DFT results

With hybrid DFT (HSE06), we obtain for orthorhombic Zn4STe3 [#38] a computed bandgap energy of 1.42 eV.

With hybrid DFT (HSE06), we obtain for YV2Ga2 [I4/mmm] (at 5 GPa) a computed bandgap energy of 0.00 eV.

Calculations on trigonal Mg5ZnS2Te4 [#156] ((0001)-plane biaxial strain: +2.4%) with TASK yield a computed bandgap energy of 3.26 eV.

Calculations on hexagonal indium bismuth oxide (InBiO2) [#194] ((11-20)-plane biaxial strain: -3.6%) with LDA (VWN) yield a computed bandgap energy of 0.00 eV.

With LAK, we obtain for Hf2SnS6 [P-3m1] a computed bandgap energy of 1.65 eV.

Calculations on face-centered cubic Rh with PBEsol+DMFT yield a computed bandgap energy of 0.00 eV. In the lab, it shows a band gap of 0 eV (a metal, no gap).

Calculations on tetragonal calcium magnesium selenide (CaMgSe2) [#123] ((100)-plane biaxial strain: -1.5%) with B3LYP yield a computed bandgap energy of 2.48 eV.

Calculations on orthorhombic Al2PSb [#26] (under 6 GPa pressure) with DFT-PBEsol yield a computed bandgap energy of 0.71 eV.

With r2SCANh, we obtain for monoclinic Ca6Se3O2 [#12] ((001)-plane biaxial strain: +0.5%) a computed bandgap energy of 0.75 eV.

With hybrid DFT (HSE06), we obtain for trigonal Li-Ag-Cu compound LiAgCu [#156] (at the lattice parameters of PdAgCu) a computed bandgap energy of 0.00 eV.

Calculations on V3Re5 [P4/mmm] with hybrid DFT (HSE06) yield a computed bandgap energy of 0.00 eV.

With DFT (LDA), we obtain for tetragonal Cd2AsBr [#122] a computed bandgap energy of 0.31 eV.